At the HSE06@PBE level, germanium carbide (GeC) in P3m1 shows a calculated direct band gap of 4.185 eV.

According to r2SCAN meta-GGA, ZrPbTe₄ (zirconium lead telluride) in Cmc2₁ (remark: doubtful: the gap is so narrow that the bands may be crossed or inverted) has a calculated direct band gap of 0.182 eV.

According to r2SCAN meta-GGA, ZnBeSTe in Cm (-0.8% biaxial strain in the (001) plane) has a calculated direct band gap of 2.176 eV.

Experiment gives Mo2Se3Te (alloy, P63/mmc) an optical gap of 1.42 eV (1 layer, photoluminescence peak). According to DFT-LDA, Mo₂Se₃Te in P3m1 (+0.5% biaxial strain in the (0001) plane) has a calculated direct band gap of 1.071 eV.